[r²SCANh] LaY3H6 (R-3m): volume per atom = 14.4 Å³ per atom
[r²SCAN+rVV10] Cs5InTe4 (P-42m): volume per atom = 60.2 Å³ per atom
[r²SCAN+U] SrY2NiO5 (P2_12_12_1): volume per atom = 13.8 Å³ per atom
[r²SCAN+rVV10] NiGa2Sb3 (P3m1): volume per atom = 22.9 Å³ per atom
[r2SCAN] SrCu2Sn2Bi4 (P2_1/m): volume per atom = 28.0 Å³ per atom
[HSE06] vanadium(II) oxide (Cmcm): volume per atom = 9.9 Å³ per atom; vs experiment: VO (Fm-3m): volume = 8.57 Å³/atom (diffraction)
[r2SCAN] Ba2O(O2) (P4/nmm): volume per atom = 18.7 Å³ per atom
[r2SCAN] Cd6GaCr16GeAsS31 (Cm): volume per atom = 19.4 Å³ per atom